Simulation summary

InTi2N MAX phase was studied in MACE-MPA-0 (machine-learned potential), where its volume per atom equals 14.6 Å3/atom.
tetragonal Ga3P2As (space group I-4m2) was studied in PET-OMAD-S (machine-learned potential), where its ΔH_f equals -0.37 eV per atom.
Within PBEsol, orthorhombic LiC (space group Immm) ((010)-plane biaxial strain: +1%) is found to have a static dielectric constant κ of 6.3.
tetragonal Al2ScLuO6 (space group I-42m) (with the lattice vectors of LaScAl2O6) was studied in r²SCAN, where its theoretical lowest direct bandgap equals 3.312 eV.
Within LDA, Ba3SrTa2O9 (space group P-3m1) is found to have a hole conductivity effective mass (directional harmonic mean) of 1.478 m_0.
Within LDA, 1T-nickel ditelluride (uniaxial strain ε = -2% along [0001]) is found to have a lowest q = 0 optical phonon frequency ν_opt (minus sign if imaginary) of 87.70 cm^-1.
Within PET-OMAD-S (machine-learned potential), zinc-blende mercury selenide (space group F-43m) ((001)-plane biaxial strain: +1.5%) is found to have an energy relative to the unstrained structure of 1.373 meV/atom and a mean biaxial stress (tension positive) of 0.503 GPa.
orthorhombic Co7Fe3 (space group Amm2) ((001) biaxial strain, ε_∥ = +2%, ε_⊥ = 0) was studied in SevenNet-0 (machine-learned potential), where its energy relative to the unstrained structure equals 7.577 meV/atom and its mean biaxial stress (tension positive) equals 5.497 GPa.
tetragonal PdFe4 (space group I4/mmm) (with the lattice vectors of Fe4Ni) was studied in PBE, where its average nearest-neighbor distance equals 2.456 Å and its average nearest-neighbor distance at the 12-coordinate Pd site equals 2.576 Å.
trigonal GaInN2 (space group P3m1) was studied in SevenNet-l3i5+D3(BJ) (machine-learned potential), where its volume per atom equals 13.6 Å3/atom.
rhombohedral InSc6N7 (space group R-3m) ((0001)-plane biaxial strain: +4.5%) was studied in PBEsol, where its cell parameter a equals 3.332 Å, its c-axis lattice parameter equals 53.16 Å, its theoretical density equals 4.704 g/cm^3, its average nearest-neighbor distance equals 2.295 Å, its smallest first-neighbour distance of scandium equals 2.270 Å and its first-shell Sc bond distance (max.) equals 2.303 Å.
In experiments on unstrained MoN (P63mc), the volume is 10.01 Å³/atom (diffraction). Within PET-OMAD-S (machine-learned potential), delta2-molybdenum mononitride ((0001)-plane biaxial strain: +2%) is found to have a volume per atom of 10.0 Å3/atom.
Within vdW-DF, a sheet of MoSeTe (remark: doubtful) is found to have an E_vac − E_VBM of 4.79 eV.
Within PBEsol, orthorhombic TiZrCa2O6 (space group Amm2) (with the lattice vectors of Pb2ZrTiO6) is found to have a lowest q = 0 optical phonon frequency ν_opt (minus sign if imaginary) of -64.37 cm^-1 and an orientationally averaged electronic relative permittivity ε_r,∞ of 4.680.
Within MACE-MPA-0 (machine-learned potential), hexagonal ZnMgO2 (space group P-6m2) is found to have a ΔH_f of -2.15 eV per atom.
Within PBEsol, tetragonal CoFeO2 (space group P4/mmm) ((001)-plane biaxial strain: -0.75%) (remark: not the ground state) is found to have a magnetization M of 1.73 Bohr magnetons per atom.
Within PBE, trigonal Mo3Ti2NbN6 (space group P3m1) (at 5 gigapascals) is found to have a volume per atom of 9.9 Å3/atom.
Within PET-MAD-S 1.6 (machine-learned potential), tetragonal TiSnPb2O6 (space group I4/m) ((100)-plane biaxial strain: +1%) is found to have an energy relative to the unstrained structure of 2.363 meV/atom and a mean biaxial stress (tension positive) of 2.893 GPa.
monoclinic IrRuSe4 (space group P2/m) was studied in LAK, where its N(E) within ~0.2 eV of E_F equals 1.007 states/eV per atom.
Measurements on unstrained BaTiO3 (tetragonal, P4mm) find a smallest direct gap of 3.05 eV (single crystal, 298 K, from k^2 extrapolation, optical absorption edge). rhombohedral BaTiO3 (space group R3m) (+1.6% biaxial strain in the (10-10) plane, other dimensions held) was studied in WC, where its theoretical lowest direct bandgap equals 2.838 eV.
Within LDA, tetragonal NbGaSr2O6 (space group P4/mmm) (remark: doubtful) is found to have a hole conductivity effective mass (directional harmonic mean) of 1.196 m_0.
rhombohedral AlYSc2O6 (space group R3) was studied in MACE-MPA-0+D3(BJ) (machine-learned potential), where its lowest q = 0 optical phonon frequency ν_opt (minus sign if imaginary) equals 172.1 cm^-1.
orthorhombic MnCs2S2 (space group Ibam) was studied in PBE, where its largest atomic spin magnetic moment equals 4.692 μB.
hexagonal lithium bismuthide (Li3Bi) (space group P63/mmc) (uniaxial strain ε = -2.4% along [0001]) was studied in PW91, where its hole conductivity effective mass (directional harmonic mean) equals 0.253 m_0.
rhombohedral VNb2HfC4 (space group R3m) ((0001)-plane biaxial strain: +0.5%) was studied in PBE, where its out-of-plane strain ε_⊥ for the (0001) orientation equals -0.331 %.
monoclinic In2BPSb2 (space group C2/m) was studied in PBE, where its N(E) within ~0.4 eV of E_F equals 0.369 states/eV per atom.
Experiment gives ZnO (Fm-3m) a density of 6.91 g/cm³ (rock salt) and a = 4.27 Å (rock salt, 298 K, high-pressure phase, extrapolated to zero pressure, high-pressure X-ray diffraction). rock-salt zinc oxide (initial structure: rock salt) was studied in PBE, where its theoretical density equals 6.658 g/cm^3, its average nearest-neighbor distance equals 2.165 Å, its cell parameter a equals 4.330 Å and its shortest distance between zinc and a neighbouring atom equals 2.165 Å.
Within MACE-MPA-0 (machine-learned potential), trigonal Nb3Ta3C4 (space group P3m1) is found to have a ΔH_f of -0.41 eV per atom.
Within PBE+U, monoclinic Cr2Rb4O5 (space group Cm) is found to have a ΔH_f of -1.75 eV per atom.
α-germanium selenide (space group Pnma) was studied in PET-OMat-S (machine-learned potential) (remark: doubtful: it includes the strain energy of another functional's geometry), where its E − E(R3m) equals 4.57 meV/atom.
Within optB86b-vdW, rhombohedral Mo2TiSi2C5 (space group R3m) (remark: doubtful: it includes the strain energy of another functional's geometry) is found to have a ΔH_f of 0.07 eV per atom.
Within PBE, orthorhombic VRuO4 (space group Cmmm) (with the lattice vectors of RuNbO4) is found to have a magnetization M of 0.23 Bohr magnetons per atom.